DFT results

Task: estimate the vdW-DF result for tetragonal Cu₆AlGe in P4/mmm (lattice fixed to that of Cu₆InGe).
Answer: electronic DOS in a window of about ±0.2 eV centered on the Fermi energy 0.310 states/eV per atom

Q: What does r2SCAN give for hexagonal Nb₂Mo₃N₅ in P6̄m2?
A: The electronic DOS in a window of about ±0.2 eV centered on the Fermi energy is 0.418 states/eV per atom.

Task: estimate the rev-vdW-DF2 result for HfZr3N4 in C2/m.
Answer: electronic DOS in a window of about ±0.2 eV centered on the Fermi energy 0.320 states/eV per atom

Q: What does TPSS give for Ni in Fm-3m (-1.5% uniaxial strain along [111])?
A: The electronic DOS in a window of about ±0.2 eV centered on the Fermi energy is 1.517 states/eV per atom, the average v_F is 2.960 10⁵ m/s, the spin polarization around the Fermi energy is -78.83 %, the largest local spin magnetic moment μ_spin is 0.647 μB, the elastic strain energy is 2.963 meV/atom and the axial stress under uniaxial loading (tensile positive) is -5.576 GPa.
When unstrained Ni (Fm-3m) is measured, the ordered moment is 0.62 μB (for Ni, neutron scattering).

Task: estimate the PBEsol result for tetragonal Nb₆MoRu in I4/mmm (sheared by +2.4% between the [110] and [001] axes).
Answer: electronic DOS in a window of about ±0.2 eV centered on the Fermi energy 0.632 states/eV per atom, elastic strain energy 2.282 meV/atom and tangential stress 1.890 GPa

Task: estimate the r2SCAN result for rhombohedral Cd₅S₃SeTe in R3m (at a pressure of 2 GPa).
Answer: electronic DOS in a window of about ±0.2 eV centered on the Fermi energy 0.108 states/eV per atom

Q: What does SOGGA give for tetragonal Co₄Pd₅ in I4/mmm?
A: The electronic DOS in a window of about ±0.2 eV centered on the Fermi energy is 0.868 states/eV per atom, the spin polarization around the Fermi energy is -52.83 % and the largest local spin magnetic moment μ_spin is 1.889 μB.

Task: estimate the HSE06 result for rhombohedral LiRuPb₂O₆ in R3.
Answer: electronic DOS in a window of about ±0.2 eV centered on the Fermi energy 0.097 states/eV per atom, spin polarization around the Fermi energy -52.65 % and largest local spin magnetic moment μ_spin 1.757 μB

Task: estimate the PBEsol result for tetragonal CdSnSeTe in I4̄m2 (lattice fixed to that of SnPbSeTe).
Answer: electronic DOS in a window of about ±0.2 eV centered on the Fermi energy 0.237 states/eV per atom

Task: estimate the HSE06 result for tetragonal YPd₅Se in P4/mmm (-1.5% uniaxial strain parallel to [001]).
Answer: electronic DOS in a window of about ±0.2 eV centered on the Fermi energy 0.315 states/eV per atom

Q: What does LDA give for RhCu7 in Fm-3m (-2% biaxial strain in the (001) plane)?
A: The electronic DOS in a window of about ±0.2 eV centered on the Fermi energy is 0.431 states/eV per atom, the elastic strain energy is 5.292 meV/atom and the mean in-plane stress σ_∥ (positive = tensile) is -4.091 GPa.

Q: What does HSE06 give for tetragonal Mg₆CdAl in P4/mmm (lattice fixed to that of Mg₆InAl)?
A: The electronic DOS in a window of about ±0.2 eV centered on the Fermi energy is 0.353 states/eV per atom.